Calculated properties

Compound & Space group & System & Theory & Remark & Result & expt. \\
\hline
Cs2TiBr4Cl2 & I4/mmm & - & DFT (r2SCAN) & - & mean clamped-ion dielectric constant 3.357; polarization-averaged long-wavelength refractive index 1.832 & - \\
monoclinic YClBr2 & C2/m & - & DFT (r2SCAN) & - & mean clamped-ion dielectric constant 2.940; polarization-averaged long-wavelength refractive index 1.715 & - \\
Pb2CdS2Se & P-3m1 & - & DFT (PBEsol) & doubtful & mean clamped-ion dielectric constant 15.71; polarization-averaged long-wavelength refractive index 3.964 & - \\
orthorhombic Ca2CdAsSb & Cmc21 & in the Ca2MgAsSb lattice & DFT (PBEsol) & doubtful & mean clamped-ion dielectric constant 12.10; polarization-averaged long-wavelength refractive index 3.478 & - \\
CsCaBr2Cl & Cmmm & - & DFT (PBEsol) & - & mean clamped-ion dielectric constant 3.066; polarization-averaged long-wavelength refractive index 1.751 & - \\
orthorhombic calcium trisulfide & Aea2 & - & r2SCAN+D3(BJ)-ATM & doubtful & mean clamped-ion dielectric constant 5.638; polarization-averaged long-wavelength refractive index 2.374 & - \\
tetragonal ordered Mg0.5Hg0.5Te & I-42d & - & DFT (PBEsol) & doubtful & mean clamped-ion dielectric constant 8.952; polarization-averaged long-wavelength refractive index 2.992 & - \\
orthorhombic Cd3S2Te & Cmc21 & - & DFT (r2SCAN) & - & mean clamped-ion dielectric constant 6.147; polarization-averaged long-wavelength refractive index 2.479 & - \\
tetragonal Ca2SrHf2O7 & I4/mmm & - & HLE16 & - & mean clamped-ion dielectric constant 3.796; polarization-averaged long-wavelength refractive index 1.948; Δn (ne − no) 0.065 & - \\
orthorhombic magnesium orthogermanate & Cmc21 & - & DFT (PBEsol) & - & mean clamped-ion dielectric constant 3.708; polarization-averaged long-wavelength refractive index 1.926 & Mg2GeO4 (Fd-3m): refractive index = 1.769 (powder, at 589 nm, grain immersion in white light) \\
K3H2F & P-3m1 & - & r2SCAN+D3(BJ) & - & mean clamped-ion dielectric constant 2.353; polarization-averaged long-wavelength refractive index 1.534; Δn (ne − no) -0.012 & - \\
monoclinic Sr2CaSnTe2Se2 & P2/m & sheared by +3.6% between the [001] and [010] axes & DFT (PBEsol) & - & mean clamped-ion dielectric constant 7.944; polarization-averaged long-wavelength refractive index 2.818 & - \\